We ran PET-OMat-S (machine-learned potential) on TaNb3BC3 in Cm and found that its mean atomic volume is 11.1 Å³/atom.
We ran r²SCAN on CaMgTl2Br3Cl3 in P1 (remark: doubtful: the cells may differ in a second way, such as a distortion that only some of them made, so their differences needn't come from the stated change) and found that its mean atomic volume is 29.0 Å³/atom.
We ran BEEF-vdW on niobium trialuminide in R-3m and found that its mean atomic volume is 15.9 Å³/atom.
We ran LDA on zinc-blende AlAs in F-43m (+1.5% biaxial strain in the (001) plane) and found that its mean atomic volume is 22.7 Å³/atom. As measured, unstrained AlAs (F-43m) has a volume of 22.67 Å³/atom (diffraction).